crystal	space group	measured	functional	remark	result
TaFeCoPt	Pmmm	-	r2SCAN	-	N(EF) including spin-orbit coupling 0.30 per eV per atom; cohesive energy Ec including the spin-orbit interaction 5.78 eV atom⁻¹
Sm₉Sb₅O₅	P4/n	-	r2SCAN	4f levels left out	calculated energy band gap 0.00 eV
Na₃TlPu₂Se₆	C2/m	-	r2SCAN+rVV10	-	largest sphere-integrated spin magnetic moment 4.27 μ_B
La₄InSbN	Cmcm	-	r2SCAN+rVV10	-	resistivity × MFP, worst axis 49.2 ×10⁻¹⁶ Ω m²; charge-current spin polarization Pj 3 %
YFeF₆	R-3	-	r2SCAN+U	-	compression modulus 9 GPa
Ti₂Cu₂Ga	P4/mbm	-	r2SCAN	-	shortest Cu–Cu distance 2.40 Å; shortest Ti–Cu bond length 2.50 Å; shortest Cu–Ga bond length 2.65 Å
NaTlZnF₆	P-31c	-	HSE06	-	calculated smallest direct band-gap energy Eg,dir 4.99 eV; calculated band gap in the presence of spin-orbit coupling 4.93 eV; calculated lowest direct bandgap including spin-orbit interaction 4.98 eV
RbSi	P-43n	volume 34.66 Å³/atom (293 K, diffraction)	r2SCAN	-	volume 35.1 A^3/atom